Calculated properties

VSiC₂ (Pm, No. 6) was studied in GGA-PBEsol, where its cell volume per atom equals 9.6 Å³ per atom. Al₅As₄Sb (I-4m2, No. 119) was studied in GFN1-xTB (tight binding), where its cell volume per atom equals 22.4 Å³ per atom. Within GGA-PBEsol, Ti5NbO10 (Amm2) is found to have a cell volume per atom of 11.5 Å³ per atom. Au₇Cu (C2/m, No. 12) (biaxially strained by +3% in the (100) plane) was studied in MACE-MPA-0 (machine-learned potential), where its cell volume per atom equals 17.8 Å³ per atom. Li₂TaNbO₆ (R-3, No. 148) (biaxially strained by +1% in the (0001) plane) was studied in PET-MAD-S 1.6 (machine-learned potential), where its cell volume per atom equals 10.7 Å³ per atom. Within SevenNet-l3i5 (machine-learned potential), SnSi₂O₆ (C2, No. 5) is found to have a cell volume per atom of 14.8 Å³ per atom. CaZrCd₄Sb₄ (P2/m, No. 10) (biaxially strained by -0.5% in the (001) plane) was studied in GGA-PBEsol, where its cell volume per atom equals 26.3 Å³ per atom. Within r²SCAN, B1 aluminium arsenide is found to have a cell volume per atom of 18.2 Å³ per atom. Measurements on AlAs (F-43m) find a volume of 22.67 Å³/atom (diffraction).